DFT results

Formula	Space group	Case	Theory	Remark	Result	experimental value
thortveitite-type Cd2As2O7	-	-	PBE0	-	calculated Eg^dir 4.640 eV	-
Ba2Sn3	Immm	-0.8% biaxial strain in the (010) plane	PET-OMat-S (machine-learned potential)	-	ΔE vs. the undeformed cell 0.978 meV/atom; direction-averaged in-plane stress σip (positive for tension) -0.534 GPa	-
FeVO4	Cmmm	-	DFT (PBEsol)	-	near-Fermi-level density of states (DOS, window half-width ≈ 0.2 eV) 0.689 states/eV per atom; spin polarisation of the electronic states near the Fermi level -67.05 %; maximum site-projected spin moment 1.343 μB	FeVO4 (P-1): ordered moment = 4.51 μB (for Fe, the largest of three sites, along the ellipse's major axis, at 2 K, by neutron diffraction)
tetragonal SnO	-	-	rev-vdW-DF2	-	atomic volume 17.9 Å3/atom	volume = 18.13 Å³/atom (296 K, diffraction)
diamond cubic Si	Fd-3m	-	hybrid DFT (HSE06)	-	calculated Eg^dir 3.358 eV	smallest direct gap = 3.5 eV (298 K, at zone centre)
AuInSe2	P3m1	-	PBE+D3(BJ)+SOC	-	near-Fermi-level density of states (DOS, window half-width ≈ 0.2 eV) 0.201 states/eV per atom; ⟨vF⟩ 2.972 10⁵ m/s	-
PtPdGeSi	Pm	-	DFT (r2SCAN)	-	shortest Ge nearest-neighbour distance 2.493 Å; maximum first-shell bond length around germanium 2.938 Å	-
alpha-Co	P63/mmc	-	EAM (force field)	without LO-TO splitting	highest Γ-point phonon frequency 360 cm⁻¹	-
MnS	I-4m2	-	DFT (PBEsol)	-	atomic volume 19.2 Å3/atom	MnS (F-43m): volume = 21.95 Å³/atom (diffraction)
FePtNi6	Pmm2	-	PET-OMat-S (machine-learned potential)	without LO-TO splitting	highest Γ-point phonon frequency 269 cm⁻¹	-
delafossite CuAlO2	R-3m	-	rigid-ion Morse (force field)	-	energy difference ΔE with respect to the R3m phase 51.69 meV/atom	-
Nb3Co3GeSi2	P-6	-	SevenNet-l3i5 (machine-learned potential)	-	lowest optical phonon frequency at Γ (imaginary shown as negative) 112.7 cm⁻¹	-
chalcopyrite LiInTe2	I-42d	-	DFT (PBE)	-	atomic volume 33.9 Å3/atom	-
MoSeTe	-	nanosheet, uniaxial strain εyy = +1.5%, y in-plane and ⊥ shortest lattice vector	DFT (PBE)	doubtful	electron affinity (EA) 4.29 eV	-
Mo10Ge3Si3	Fmm2	-	DFT (PBE)	-	atomic volume 14.9 Å3/atom	-
Ga3NPAs	P3m1	(11-20) biaxial strain, ε = +1.2%	DFT (PBE)	-	near-Fermi-level density of states (DOS, window half-width ≈ 0.2 eV) 0.089 states/eV per atom; ΔE vs. the undeformed cell 2.363 meV/atom; direction-averaged in-plane stress σip (positive for tension) 1.732 GPa	-
InB5N3P3	Amm2	-	r²SCAN+rVV10	-	E_f 0.05 eV atom⁻¹	-
HfSnSe2Te2	-	nanosheet, biaxially strained in plane by -1.5%	RPBE	doubtful	E_vac − EF 5.16 eV	-
Al4C2Ge	R3m	-	DFT-LDA	-	near-Fermi-level density of states (DOS, window half-width ≈ 0.2 eV) 0.282 states/eV per atom	-
beta-LiAl	-	(111) biaxial strain, ε = +2%	DFT (PBE)	-	calculated bandgap 0.00 eV	unstrained LiAl (NaTl type, Fd-3m): band gap = 0 eV (metallic, no gap)
SnGe	P63mc	-	GFN1-xTB (tight binding)	-	energy difference ΔE with respect to the P2/c phase 141.0 meV/atom	-
AlB2N3	Cmc21	under 4 GPa	DFT (PBE)	-	calculated bandgap 4.11 eV	-
Te2MoO9	Cmmm	-	MACE-MPA-0 (machine-learned potential)	-	bulk elastic modulus 132 GPa	-
GeSe	-	nanosheet	HSE06@PBE	-	ionisation energy 4.40 eV	-
MnS2	Pa-3	-	DFT (PBE)	-	magnetic moment per atom 0.33 μ_B/atom	-
Fe2Pt3Mn3	P4mm	-	MACE-MPA-0 (machine-learned potential)	-	elastic stiffness c44 104.4 GPa; Poisson's ratio (Hill) 0.213; polycrystalline P-wave velocity 4.037 km/s; transverse sound velocity vt of the polycrystalline aggregate 2.437 km/s; Debye temperature (elastic) 336.0 K	-
HfNbO4	I41md	-	DFT (PBE)	-	near-Fermi-level density of states (DOS, window half-width ≈ 0.4 eV) 0.518 states/eV per atom	-
Ge2HfTiO6	I4mm	under 6 GPa	DFT (PBEsol)	-	length of lattice vector a 5.425 Å; c 8.229 Å; mass per unit volume 6.414 g/cm³; average distance from each atom to its closest neighbor 1.949 Å	-
ZnS	P63mc	(11-20) biaxial strain, ε = +1.6%	PET-OMAD-S (machine-learned potential)	-	ΔE vs. the undeformed cell 4.121 meV/atom; direction-averaged in-plane stress σip (positive for tension) 2.158 GPa	-
Ag6InSi	P4/mmm	(001) biaxial strain, ε = +0.5%	PET-OMat-S (machine-learned potential)	-	atomic volume 18.1 Å3/atom	-
CdSnS2	R3m	-	DFT-LDA	-	bulk elastic modulus 32 GPa	-
CoPtSi2	P21	-	MACE-MPA-0 (machine-learned potential)	-	atomic volume 12.7 Å3/atom	-